Within r2SCAN+rVV10, TlErSe2 [#166] is found to have a V/N of 28 Å^3/atom.

WBO3 [#182] was studied in r2SCAN+U, where its V/N equals 10 Å^3/atom.

When Hf3N4 (I-43d) is measured, the volume is 10.75 Å³/atom (diffraction). cubic trihafnium tetranitride was studied in r2SCAN, where its V/N equals 11 Å^3/atom.

Within PBEsol, La3GaO6 [#148] is found to have a V/N of 15 Å^3/atom.

When NiTa2O6 (P42/mnm) is measured, the volume is 11.33 Å³/atom (diffraction). NiTa2O6 (nickel tantalate) [#150] was studied in r2SCAN+U, where its V/N equals 11 Å^3/atom.

Ag2AuSn5P6 [P-3m1] was studied in r2SCAN, where its V/N equals 22 Å^3/atom.

Within r2SCAN, TiIr2Be [#225] is found to have a V/N of 13 Å^3/atom.

Ca2HfSnN4 [#12] was studied in r2SCAN+rVV10, where its V/N equals 13 Å^3/atom.

Within PBEsol, W4B3 [#44] is found to have a V/N of 11 Å^3/atom.

Within r2SCAN, CaLaBeAl3Si4 [#156] is found to have a V/N of 21 Å^3/atom.

Measurements on AgNbO3 (Pbcm) find a volume of 12.15 Å³/atom (292 K, diffraction). Within MS2, AgNbO3 (silver metaniobate) [#26] is found to have a V/N of 12 Å^3/atom.

Within rev-vdW-DF2, PtC2O2Cl2 [#28] is found to have a V/N of 24 Å^3/atom.

InO (indium(II) oxide) [#166] was studied in PBEsol, where its V/N equals 15 Å^3/atom.

Within r2SCAN, HgSnF6 [R-3] is found to have a V/N of 15 Å^3/atom.

AsTe3 [R-3m] was studied in r2SCAN+rVV10, where its V/N equals 28 Å^3/atom.

Within r2SCAN, IrZnGa2 [#136] is found to have a V/N of 18 Å^3/atom.

In4Se3 (tetraindium triselenide) [#58] was studied in r2SCAN, where its V/N equals 29 Å^3/atom.

SrCa2LaIr [#63] was studied in r2SCAN, where its V/N equals 40 Å^3/atom.

Sr4LaPt2 [#15] was studied in r2SCAN, where its V/N equals 36 Å^3/atom.

Mg31CoO32 [#166] was studied in r2SCAN+U, where its V/N equals 9 Å^3/atom.

Within r2SCAN, IrPS [#29] is found to have a V/N of 15 Å^3/atom.

Within r2SCAN+rVV10, Mg4CuAg3Sb4 [#120] is found to have a V/N of 22 Å^3/atom.

In experiments on Tl2S (R3), the volume is 28.91 Å³/atom (diffraction). Within optB86b-vdW, Tl2S [P63/mmc] is found to have a V/N of 31 Å^3/atom.

Within r2SCAN, BiV3O9 [#20] is found to have a V/N of 15 Å^3/atom.

Mn23SbO48 [#65] was studied in r2SCAN+U, where its V/N equals 9 Å^3/atom.

CsTlCdTe2Se [#9] was studied in r2SCAN+rVV10, where its V/N equals 38 Å^3/atom.

Within r2SCAN, Cs6Cu2Si2Te7Se [#8] is found to have a V/N of 42 Å^3/atom.

RbKBi2O6 [#123] was studied in r2SCAN, where its V/N equals 15 Å^3/atom.

Within r2SCAN, LiPtCu6 [#225] is found to have a V/N of 12 Å^3/atom.

Within r2SCAN+rVV10, Cs2BiSb [#19] is found to have a V/N of 48 Å^3/atom.

LaBiHf2O7 [P43] was studied in r2SCAN, where its V/N equals 14 Å^3/atom.

Within r2SCAN, AuGaTeS [Pna21] is found to have a V/N of 26 Å^3/atom.